With r²SCAN, we obtain for rhombohedral CsTlS₂O₈ [R3̄] an atomic volume of 16 Å³ per atom.

With r²SCAN, we obtain for Ba2PtAu [Amm2] an atomic volume of 32 Å³ per atom.

Calculations on K2AgEuCl6 [R-3m] with r2SCAN+rVV10 yield an atomic volume of 30 Å³ per atom.

With r²SCAN, we obtain for monoclinic InSc₂Na₃S₆ [C2/m] an atomic volume of 20 Å³ per atom.

With r2SCAN+U+rVV10, we obtain for orthorhombic FeCu₂Cl₆ [Ima2] an atomic volume of 24 Å³ per atom.

Calculations on orthorhombic VRb₂O₃ [Cmcm] with r2SCAN+U yield an atomic volume of 17 Å³ per atom.

With r²SCAN, we obtain for tetragonal OsSmSi₃ [I4mm] an atomic volume of 18 Å³ per atom.

Calculations on orthorhombic PtBa₃ [Cmmm] with r2SCAN+rVV10 yield an atomic volume of 50 Å³ per atom.

Calculations on monoclinic IrHfLi₄O₆ [C2] with r²SCAN yield an atomic volume of 9 Å³ per atom.

Calculations on monoclinic CeLiKSe₃ [P2₁/m] with r2SCAN+rVV10 yield an atomic volume of 28 Å³ per atom.

With r²SCAN, we obtain for rhombohedral Mo₆ScS₈ [R3̄] an atomic volume of 18 Å³ per atom.

With r²SCAN, we obtain for Sr2Pd2Al [C2/c] an atomic volume of 24 Å³ per atom. Measurements on Sr2Pd2Al (Fdd2) find a volume of 24.52 Å³/atom (293 K, diffraction).